DFT results

[AM05] α-Sn (remark: doubtful): density of electronic states g(E) within roughly 0.2 eV on either side of the Fermi level = 0.063 states/eV per atom
[GGA-PBE] Al2Ga3InN6 (space group P3m1), +0.75% (0001) biaxial strain: direction-averaged hole mass mh (harmonic mean) = 0.703 m0, E_strain = 1.443 meV/atom, mean biaxial stress (tension positive) = 2.659 GPa
[PBE0@PBE] CaMgNH (space group I41md): computed electronic band gap = 3.44 eV
[LAK] Hf2VN3 (space group P-3m1), -1.2% biaxial strain in the (11-20) plane: density of electronic states g(E) within roughly 0.4 eV on either side of the Fermi level = 0.404 states/eV per atom
[PBE+D3] HgCdSSe (space group P3m1): average volume per atom = 26.7 Å3/atom
[LAK] AlScLu2O6 (space group P4/mmm) (remark: doubtful: it includes the strain energy of another functional's geometry): formation energy per atom = -3.29 eV per atom
[GGA-PBE] TiZrBa2O6 (space group Amm2): electron effective mass = 0.74 m0
[MEAM (force field)] Ni2CoFe (space group Pmm2) (remark: without LO-TO splitting): highest Γ-point phonon frequency = 304 cm^-1
[PET-OMAD-S (machine-learned potential)] CsCl-type CsBr (space group Pm-3m), biaxially strained by +2.4% in the (110) plane, cell otherwise fixed (remark: without LO-TO splitting): highest Γ-point phonon frequency = 62 cm^-1 [measured: unstrained CsBr (Pm-3m): highest zone-centre phonon = 76.39 cm⁻¹ (measured phonon dispersion)]
[GGA-PBE] SnPb5S3Se3 (space group Cm) (remark: without LO-TO splitting): highest Γ-point phonon frequency = 206 cm^-1
[GGA-PBEsol] MnTe (space group Cmcm), +4.5% (001) biaxial strain: lattice parameter along the a axis = 4.107 Å, length of lattice vector b = 7.678 Å, unit cell dimension c = 5.644 Å, crystallographic density Dx = 6.812 g/cm3, mean NN distance = 2.804 Å, minimum distance from Te to its nearest neighbors = 2.804 Å [measured: unstrained MnTe (hexagonal, P63/mmc): density = 6 g/cm³ (298 K)]
[GGA-PBEsol] B20 OsSi: elastic stiffness constant C44 = 158.6 GPa, Poisson's ratio (Voigt–Reuss–Hill average) = 0.339
[r2SCAN meta-GGA] Ru3W (space group Pm-3m): average volume per atom = 14.1 Å3/atom
[PET-OMAD-S (machine-learned potential)] VNbMo2 (space group P2/m) (remark: without LO-TO splitting): highest Γ-point phonon frequency = 262 cm^-1
[SCAN] ZrMgH3 (space group Cmcm): density of electronic states g(E) within roughly 0.2 eV on either side of the Fermi level = 0.243 states/eV per atom
[MACE-MPA-0 (machine-learned potential)] Ga4TeSeS2 (space group Fmm2) (remark: without LO-TO splitting): highest Γ-point phonon frequency = 338 cm^-1
[GGA-PBE] Pt6CoNiSi8 (space group Cm), +1% biaxial strain in the (001) plane: density of electronic states g(E) within roughly 0.4 eV on either side of the Fermi level = 0.281 states/eV per atom, E_strain = 2.646 meV/atom, mean biaxial stress (tension positive) = 2.795 GPa
[EAM (force field)] Fe7Ni (space group P4/mmm), +4.5% shear strain between [110] and [001]: E_strain = 9.936 meV/atom, shear stress component = 5.959 GPa
[GGA-PBEsol] SnPbO3 (space group P4mm): crystallographic density Dx = 9.045 g/cm3, mean NN distance = 2.135 Å, lattice parameter along the a axis = 4.076 Å, ⟨dNN⟩ (Sn site, 5-fold coordination) = 2.044 Å [measured: SnPbO3 (phase not stated): density = 8.1 g/cm³]
[EAM (force field)] MgCu2 (space group Fd-3m), at 20 GPa: average volume per atom = 13.3 Å3/atom [measured: MgCu2 (Fd-3m) at ambient pressure: volume = 14.42 Å³/atom (diffraction)]
[rSCAN] In4PAsSb2 (space group Aem2) (remark: doubtful: it includes the strain energy of another functional's geometry): formation energy per atom = -0.28 eV per atom
[PET-OMat-S (machine-learned potential)] GaRhZr2 (space group Pmmm) (remark: doubtful: it relaxed to a cell whose proportions differ from the given one's by over 8%): average volume per atom = 18.4 Å3/atom
[SevenNet-0 (machine-learned potential)] In4ZnGeN6 (space group Cm): lowest q = 0 optical phonon frequency ν_opt (minus sign if imaginary) = 89.24 cm^-1
[GGA-PBEsol] MoV3O6 (space group R3): density of electronic states g(E) within roughly 0.2 eV on either side of the Fermi level = 0.333 states/eV per atom, degree of spin polarisation around EF = 42.41 %, maximum site-projected spin moment = 1.224 Bohr magnetons